DFT results

| Compound | Symmetry | Case | Functional | Result | lab value |
|---|---|---|---|---|---|
| BaCaNb2O6 | P4/mmm | +1.5% biaxial strain in the (110) plane, other dimensions held | PBEsol | mean distance to the nearest neighbour 2.186 Å; shortest distance from Ca to its first shell of neighbours 2.819 Å; longest distance from Ca to its first shell of neighbours 2.894 Å | - |
| BN | P-6m2 | biaxially strained by +1.5% in the (0001) plane | LDA | volume 8.9 Å³/atom | unstrained BN (F-43m): volume = 5.91 Å³/atom (diffraction) |